Computed values

r²SCAN run on ZnSiAsP (space group Cc, #9) finished: bulk modulus K = 85 GPa
r²SCAN+U run on Zn2MnTa2O8 (space group C2/c, #15) finished: volume per atom = 11.5 Å³/atom [lab value: volume = 11.48 Å³/atom (diffraction)]
HSE06 run on AgCSeO3F3 (space group R-3) finished: calculated E_gap = 3.41 eV
r²SCAN run on ferrite (iron) finished: mean formation energy of a set of vacancies = 2.02 eV
r²SCAN run on Co5Al (space group P-62m, #189) finished: formation energy per atom = -0.07 eV atom⁻¹
r²SCAN run on PtZnSn (space group F-43m, #216) finished: density ρ = 10.75 g/cm3, decomposition energy ΔEd (compound minus competing phases) = 8 meV per atom, atomisation energy per atom = 3.96 eV atom⁻¹, DOS at the Fermi level = 0.36 per eV per atom
r²SCAN run on MnNi4Zn3 (space group R-3m, #166) finished: calculated E_gap = 0.00 eV
r²SCAN run on CaGdZn4(011) slab (space group Imm2, #44) finished: surface energy = 0.86 J/m2